DFT results

rhombohedral NiTi₂ScO₆ (R3) was studied in MS0, where its largest spin moment on one atom equals 1.693 μB.

rhombohedral NbFeBiSrO₆ (R3) was studied in HSE, where its largest spin moment on one atom equals 3.592 μB.

Cd3Dy (I4/mmm) (+2.4% uniaxial strain along [110]) was studied in GGA-PBEsol (remark: doubtful: the cells may differ in a second way, such as a distortion that only some of them made, so their differences needn't come from the stated change), where its largest spin moment on one atom equals 4.551 μB.

Within r²SCAN, C6H14CuN4O12 (P-1) is found to have a largest spin moment on one atom of 0.728 μB.

rutile vanadium dioxide (+1.5% shear strain between [001] and [100]) was studied in HSE (remark: doubtful: the cells may be in different spin or electronic states, so their differences needn't come from the stated change), where its largest spin moment on one atom equals 0.899 μB and its energy relative to the unstrained cell equals -31.48 meV/atom.

wolframite-type nickel tungstate (at 8 GPa) was studied in PBEsol+SOC, where its largest spin moment on one atom equals 1.500 μB and its largest orbital moment on one atom, in size equals 0.147 μB. When NiWO4 (P2/c) is measured, the ordered moment is 2.25 μB (for Ni, by neutron diffraction, on a single crystal).

rhombohedral CeRbS₂ (R3̄m) (+2.25% shear strain between [11-20] and [0001]) was studied in GGA-PBEsol, where its largest spin moment on one atom equals 0.914 μB, its energy relative to the unstrained cell equals 1.111 meV/atom and its shear stress equals 0.560 GPa.

cubic perovskite NiTlF₃ (Pm3̄m) was studied in GGA-PBEsol, where its largest spin moment on one atom equals 1.554 μB.

rhombohedral CoGeO₃ (cobalt metagermanate) (R32) (spins ferromagnetic) was studied in HSE, where its largest spin moment on one atom equals 2.651 μB. Measurements on CoGeO3 (C2/c) find an ordered moment of 2.86 μB (single crystal, for Co, 3 K, single-crystal neutron diffraction).

rhombohedral Co₃CaSiGe₃O₁₂ (R3̄) was studied in r²SCAN, where its largest spin moment on one atom equals 2.607 μB.

triclinic Fe₂P₂N₃Br₃ (P1) was studied in DFT-LDA, where its largest spin moment on one atom equals 3.014 μB.

Within GGA-PBEsol, monoclinic Mn₂Mg₂S₃Te (Cm) (spins up-up-down) is found to have a largest spin moment on one atom of 4.208 μB and an energy relative to the parallel start of -184.8 meV per Mn atom.